Task: estimate the MACE-MPA-0 (machine-learned potential) result for WReO6 (P4/mmm).
Answer: cell volume per atom 14.0 Å^3/atom

Q: What does PBEsol give for CoRuCuAl (I-4m2)?
A: The cell volume per atom is 12.2 Å^3/atom.

Task: estimate the PBEsol+U result for HfZr2TiO8 (P2) (+1.5% shear strain between [010] and [001]) (remark: doubtful).
Answer: directional harmonic mean hole mass ⟨1/m_h*⟩⁻¹ 3.073 mₑ

Task: estimate the PBEsol result for Ca3S2Se (P-6m2) (remark: without LO-TO splitting).
Answer: highest Γ-point phonon frequency 320 cm⁻¹

Q: What does Stillinger-Weber (force field) give for Zn2SeTe (Pmn21)?
A: The frequency of the lowest Γ-point optical mode (negative values denote imaginary frequencies) is 76.06 cm⁻¹.

Q: What does PBEsol give for CoNi7Al8 (Pmmm) (-1% biaxial strain in the (001) plane)?
A: The electronic DOS in a window of about ±0.4 eV centered on the Fermi energy is 0.472 states/eV per atom, the spin polarization around the Fermi energy is -1.56 % and the maximum spin magnetic moment on a single atom is 0.399 Bohr magnetons.

Task: estimate the PBE result for Na2LiScF6 (Fm-3m) (remark: doubtful: it includes the strain energy of another functional's geometry).
Answer: formation enthalpy -3.22 eV/atom

Q: What does PBE give for Sm4Cr3P6 (R-3m)?
A: The cell length a is 6.976 Å and the cell length c is 21.40 Å.

As measured, Fe3O4 (Fd-3m) has a formation enthalpy of -1118.4 kJ/mol.
Q: What does PBE give for magnetite (Fe3O4) (Fd-3m)?
A: The formation enthalpy is -1.28 eV/atom.

In the lab, Ni3Sb (Pmmn) shows a volume of 13.02 Å³/atom (diffraction).
Task: estimate the PET-OMAD-S (machine-learned potential) result for Ni3Sb (P63/mmc).
Answer: cell volume per atom 12.4 Å^3/atom

Q: What does PET-OMat-S (machine-learned potential) give for W3Cr3Ga2 (Pmm2) (remark: without LO-TO splitting)?
A: The highest Γ-point phonon frequency is 271 cm⁻¹.

Q: What does PBE give for GaPb2BiO6 (Fm-3m)?
A: The mass per unit volume is 9.437 g/cm^3, the average nearest-neighbor distance is 2.189 Å, the cell length a is 8.220 Å and the mean distance d_avg of the 6 nearest atoms from the Ga site is 1.994 Å.